HSE predicts that BaKP [F-43m] ((110) in-plane biaxial strain of -2.4%) has an average volume per atom of 36.0 Å3/atom.

r²SCAN predicts that La4O7Pd [C2/m] has an average volume per atom of 15.4 Å3/atom. When it is measured, the volume is 15.51 Å³/atom (diffraction).

rVV10 gives C2H6Zn [P21/c] (at 0.5 GPa) an average volume per atom of 9.2 Å3/atom. In experiments on C2H6Zn (P21/c) at ambient pressure, the volume is 10.61 Å³/atom (150 K, diffraction).

GGA-PBEsol predicts that NiO3Sc [Pnma] (ferromagnetically ordered) has an average volume per atom of 9.4 Å3/atom.

GGA-PBEsol gives NaScAs2O7 [C2] (-1% biaxial strain in the (001) plane) an average volume per atom of 13.1 Å3/atom.

mBEEF predicts that CMoN2Ti4 [P-6m2] has an average volume per atom of 11.5 Å3/atom.

non-SCC DFTB (tight binding) predicts that O2Si [C2/m] has an average volume per atom of 7.8 Å3/atom. Measurements on O2Si (P3121) find a volume of 12.56 Å³/atom (diffraction).

PET-OMAD-S (machine-learned potential) predicts that Ge6S3Se2Te [Cm] ((001) in-plane biaxial strain of +2.4%) has an average volume per atom of 22.3 Å3/atom.

mBEEF predicts that Cl6Cs2NaSc double perovskite ((001) in-plane biaxial strain of +2%) has an average volume per atom of 30.7 Å3/atom.

GFN1-xTB (tight binding) gives 1T-NbSe2 (uniaxially strained by +2.4% along [1-100]) an average volume per atom of 17.4 Å3/atom. When unstrained NbSe2 (P-6m2) is measured, the volume is 21.56 Å³/atom (diffraction).

HSE gives MgSe4Te2Zn5 [P31m] an average volume per atom of 25.6 Å3/atom.

HSE gives Al2LaMgPt2 [P-3m1] an average volume per atom of 19.7 Å3/atom.

PET-OMat-S+D3(BJ) (machine-learned potential) predicts that gamma-O2Se ((001) in-plane biaxial strain of -3%) has an average volume per atom of 14.2 Å3/atom. When unstrained O2Se (P42/mbc) is measured, the volume is 14.58 Å³/atom (139 K, diffraction).

r²SCAN gives Pd5V [Cmmm] ((100) in-plane biaxial strain of -0.8%) an average volume per atom of 14.6 Å3/atom.

rev-vdW-DF2 predicts that La2OIBr [C2/m] has an average volume per atom of 31.9 Å3/atom.

HSE predicts that LiVC2O6 [R-3] has an average volume per atom of 9.3 Å3/atom.